Calculated properties

At the GGA-PBEsol level, Ir2Cu2SO5 (Cm) shows an average volume per atom of 12.4 Å3/atom. According to r2SCAN meta-GGA, Al$_3$NiSc$_3$Si$_2$ (P-62m) has an average volume per atom of 16.4 Å3/atom. According to rVV10, Zr$_2$Hf$_3$S$_8$Te$_2$ (Cm) has an average volume per atom of 25.2 Å3/atom. According to WC, AlScGa$_2$O$_6$ (R3) has an average volume per atom of 10.0 Å3/atom. According to SevenNet-l3i5 (machine-learned potential), Zr4Zn6AlSn5 (Fmmm) has an average volume per atom of 19.4 Å3/atom. At the GGA-PBEsol level, CuMgP (P4/nmm) shows an average volume per atom of 14.8 Å3/atom. According to rev-vdW-DF2, InB$_3$N$_3$P (Amm2) has an average volume per atom of 19.6 Å3/atom. At the PET-OMat-S (machine-learned potential) level, Mo$_2$W$_3$Ta$_2$ (R-3m) shows an average volume per atom of 16.5 Å3/atom. According to HSE06 hybrid DFT, Sn$_3$Be$_4$Li$_8$Ge (P-43m) has an average volume per atom of 14.0 Å3/atom. At the PET-OMat-S+D3(BJ) (machine-learned potential) level, LiNa$_3$K$_8$P$_4$ (Imm2) shows an average volume per atom of 28.4 Å3/atom. According to HSE06 hybrid DFT, HgSb$_2$SeSCl$_2$ (Cm) (remark: doubtful: it relaxed to a cell whose proportions differ from the given one's by over 8%) has an average volume per atom of 31.1 Å3/atom. At the HSE06 hybrid DFT level, TaSr$_3$N$_3$ (Cmcm) shows an average volume per atom of 20.1 Å3/atom. According to GGA-PBEsol, Rh$_4$TiZr$_3$ (P4/mmm) has an average volume per atom of 16.5 Å3/atom. At the HSE06 hybrid DFT level, Pd$_3$MoSe$_8$ (R-3) (remark: doubtful: a missing or small moment may come from starting with too little spin, or none) shows an average volume per atom of 19.5 Å3/atom. At the MACE-MPA-0 (machine-learned potential) level, RuNaO$_3$ (C2/m) (remark: doubtful: it relaxed to a cell whose proportions differ from the given one's by over 8%) shows an average volume per atom of 13.5 Å3/atom. According to r2SCAN meta-GGA, GaRh$_2$CaSi (P4/nmm) has an average volume per atom of 17.1 Å3/atom. According to GGA-PBEsol, Fr2NiH2F2 (Fmmm) has an average volume per atom of 23.3 Å3/atom. At the GGA-PBEsol level, Zr$_3$HfO (Pm-3m) shows an average volume per atom of 18.0 Å3/atom. As measured, ZnTe (F-43m) has a volume of 28.22 Å³/atom (diffraction). According to r2SCAN meta-GGA, zinc telluride (ZnTe) (Pmmn) has an average volume per atom of 30.9 Å3/atom. At the GGA-PBEsol level, Ca$_4$Mg$_2$As$_2$BiSb (Cm) shows an average volume per atom of 27.6 Å3/atom. In the lab, TaPd2 (Immm) shows a volume of 15.36 Å³/atom (diffraction). At the r2SCAN meta-GGA level, TaPd2 (Fmmm) shows an average volume per atom of 15.8 Å3/atom. At the GGA-PBEsol level, Sc2GaAlO6 (R-3) shows an average volume per atom of 10.2 Å3/atom. According to SevenNet-l3i5+D3(BJ) (machine-learned potential), Ag$_2$TeSO$_6$ (Cm) has an average volume per atom of 15.2 Å3/atom. According to GGA-PBEsol, Co3SiGe3 (Cm) has an average volume per atom of 13.3 Å3/atom.